compound	symmetry	case	method	remark	result	experiment
LuAu2B2C	I4/mmm, tetragonal	-	PET-OMat-S (machine-learned potential)	-	frequency of the lowest Γ-point optical mode (negative values denote imaginary frequencies) -71.33 cm⁻¹	-
NiAs-type AlP	P63/mmc	-	DFT-r2SCAN	-	V/N 16.0 Å³ per atom	-
YFe3	R-3m, rhombohedral	+2% biaxial (0001) strain at constant perpendicular cell length	DFT-PBEsol	-	mean nearest-neighbour distance 2.550 Å; minimum distance from Y to its nearest neighbors 2.927 Å; largest Y–ligand distance in the first coordination shell 3.381 Å	-
CdI2-type FeBr2	-	-	r2SCAN+rVV10	-	crystallographic density Dx 4.875 g/cm3; mean nearest-neighbour distance 2.604 Å; length of lattice vector a 3.701 Å; length of lattice vector c 6.192 Å; average distance from the Br site to its 3 nearest neighbors 2.604 Å	density = 4.64 g/cm³ (CdI2 type), a = 3.776 Å (CdI2-type)
TaIr2Ag	Fm-3m, cubic	-	RPBE	-	V/N 16.2 Å³ per atom	-
HfGeSiO6	P2, monoclinic	-	MACE-MPA-0 (machine-learned potential)	without LO-TO splitting	top zone-centre optical mode 997 cm⁻¹	-
Ti2AgIn	P4mm, tetragonal	-	PET-OMat-S (machine-learned potential)	-	V/N 18.5 Å³ per atom	-
ZrSeTe	P3m1, trigonal	-	r2SCAN+rVV10	-	D(E) averaged from about 0.2 eV below to about 0.2 eV above EF 0.153 states/eV per atom; average Fermi velocity 3.652 10⁵ m/s	-